DFT results

Compound; Symmetry; System; Method; Remark; Result; experiment
SnS2; Fd-3m; -; MACE-MPA-0 (machine-learned potential); -; atomic volume 23.8 Å3/atom; -
K2NiF4-type Ca2GeO4; I4/mmm; -1.5% biaxial strain parallel to (001); GGA-PBEsol; -; theoretical Eg (direct) 3.929 eV; -
PbBPO5; P3121; at 3 GPa; HSE06 hybrid DFT; -; "unit cell dimension a 6.869 Å; cell parameter along the c axis 6.832 Å; density 5.871 g/cm^3; average nearest-neighbour interatomic distance 1.608 Å; smallest first-neighbour distance of oxygen 1.435 Å; maximum distance from O to its first-shell neighbors 1.572 Å"; PbBPO5 (P3121) at ambient pressure: a = 6.851, c = 6.821 Å (diffraction)
FeSbO4; I41md; -; MACE-MPA-0 (machine-learned potential); -; minimum optical phonon frequency ω_min at the Γ point (imaginary modes negative) 116.6 cm^-1; -
La3LuBiSb3; Amm2; -; PET-OMat-S (machine-learned potential); without LO-TO splitting; highest-frequency Γ mode without LO–TO splitting 140 cm^-1; -
ZrMoSi; Pnma; -1% biaxial strain parallel to (100); PET-OMat-S (machine-learned potential); -; atomic volume 16.8 Å3/atom; -
MgPtNiIn; F-43m; 2 GPa; r2SCAN meta-GGA; -; "unit cell dimension a 6.272 Å; density 10.58 g/cm^3; average nearest-neighbour interatomic distance 2.716 Å; smallest first-neighbour distance of indium 2.716 Å; maximum distance from In to its first-shell neighbors 2.716 Å; relative volume change -1.401 %"; -
SrNiRuGe2; I-4m2; +1.6% biaxial strain parallel to (100); r2SCAN meta-GGA; -; atomic volume 19.0 Å3/atom; -
SbSeCl; Cm; -; rVV10; -; "density 4.541 g/cm^3; average nearest-neighbour interatomic distance 2.838 Å; unit cell dimension a 12.09 Å; b lattice parameter 8.132 Å; cell parameter along the c axis 9.256 Å; β (conventional cell) 130.6 deg"; -
Mg2CdS2Te; Cmc21; +3% biaxial strain in the (001) plane; GGA-PBEsol; -; atomic volume 26.9 Å3/atom; -
MgLa2; I4/mmm; 1.5 GPa; r2SCAN meta-GGA; -; relative volume change -4.755 %; -
AgCuF6; P312; under +2.4% shear between [1-100] and [0001]; r2SCAN meta-GGA; -; "elastic strain energy 0.961 meV/atom; shear stress 1.086 GPa"; -
HfO2; -; two-dimensional structure; DFT-LDA; -; VBM depth below vacuum 8.24 eV; -
TiBr2I2; Cmmm; under +3.6% shear between [001] and [100]; HSE06+D3; doubtful; electron effective mass m* 0.67 m₀; -
Be3HgS4; P-43m; -; HSE06 hybrid DFT; -; electron effective mass m* 0.23 m₀; -
MgZrCoRh; P-42m; using the MgZrRuRh cell parameters; DFT-LDA; -; N(E) within ~0.4 eV of EF 0.483 states/eV per atom; -